Formula  Space group  System  Method  Remark  Result  experiment
V3Pd2  I4/mmm  -  vdW-DF3-opt1  -  calculated electronic band gap 0.0 eV  -
BiIn₂O₂  Fmmm  -  OFR2  -  DOS near EF (about ±0.4 eV) 0.309 states/eV per atom  -
LuAgSSe  R-3m  -  HISS  -  calculated electronic band gap 2.7 eV  -
Cs4Mg2SnSi  Amm2  -  LC-ωPBE+SOC  -  calculated electronic band gap 4.5 eV  -
anti-K2NiF4-type Bi₂Ca₄O  -  shear strain of +4.5% between the [001] and [110] directions  DFT-r2SCAN  -  E(ε) − E(0) 4.790 meV per atom; τ_shear 1.296 GPa  -
orthorhombic AgCNS  -  -  DFT-PBEsol  -  unit cell dimension a 6.886 Å; unit-cell edge length b 11.23 Å; length of lattice vector c 4.090 Å; mass density 3.485 g/cm3; ⟨dNN⟩ 1.534 Å; mean shortest distance from Ag to any other atom 2.134 Å  a = 7.043, b = 11.219, c = 4.083 Å (diffraction, on the paper's own axes); AgCNS (C2/c): density 3.746 g/cm³
BiSb₃SSeTe₄  Cm  -  DFT (LDA)  doubtful: it includes the strain energy of another functional's geometry  enthalpy of mixing ΔH_mix from the Cm end members Sb₄SSeTe₄ and Bi₄SSeTe₄ 4.165 meV per atom  -
Ca₂SbF  Pmmn  -  DFT-PBEsol  -  cell volume per atom 25 Å³ per atom  -
Hf₂YN₃  P3̄m1  -2% uniaxial strain parallel to [0001]  DFT-HSE06  -  DOS near EF (about ±0.2 eV) 0.210 states/eV per atom; E(ε) − E(0) 6.531 meV per atom; stress along the uniaxial loading direction (positive for tension) -8.242 GPa  -
Zn₄Pt₃Rh  P4/mmm  shear strain of +1.5% between the [100] and [001] directions  DFT-r2SCAN  without LO-TO splitting  highest Γ-point phonon frequency 233 cm^-1  -
ordered Mg₀.₇₅Zn₀.₂₅Te  P4̄3m  -  TM  -  cell volume per atom 32 Å³ per atom  -
ZnBa₂Si  Amm2  -  SevenNet-0 (machine-learned potential)  -  formation energy -0.4 eV atom⁻¹  -
AlCu₄Hf  F4̄3m  -  MACE-MPA-0 (machine-learned potential)  without LO-TO splitting  highest Γ-point phonon frequency 319 cm^-1  -
Al₃Co₄Ge  P4/mmm  -  DFT-PBEsol  -  unit cell dimension a 2.836 Å; length of lattice vector c 11.32 Å; mass density 7.097 g/cm3; ⟨dNN⟩ 2.437 Å  -
Ta₂HfGe₂Si₄  C222  -  DFT (LDA)  doubtful: it includes the strain energy of another functional's geometry  formation energy -0.5 eV atom⁻¹  -
SrAl2S4  I422  -  PET-MAD-S 1.6+D3(BJ) (machine-learned potential)  -  formation energy -1.8 eV atom⁻¹  -